DFT results

At the LAK level, rhombohedral Ca4PdO6 (R-3c) shows a mean electron effective mass of 1.75 electron masses.

At the optB88-vdW level, orthorhombic ZnMnTe2 (Pmmm) (ε_biax = +2.25% in the (010) plane) shows a theoretical band gap of 0.0 eV. In the lab, unstrained ZnMnTe2 (alloy, F-43m) shows an optical gap of 2.0 eV (UV-vis-NIR absorption edge).

According to GGA-PBEsol, TiMoAl6 (P4/mmm) (-1.2% biaxial strain in the (001) plane) has a strain normal to the (001) plane of 0.524 %.

At the revPBE level, rhombohedral Sc2Fe17C3 (R-3m) (uniaxial ε_[0001] = +2.4%, ε_⊥ = 0) shows a density of states within about 0.4 eV of the Fermi level of 0.986 states/eV per atom, a spin polarisation near the Fermi level of -9.26 % and a largest spin moment on one atom of 2.395 μB.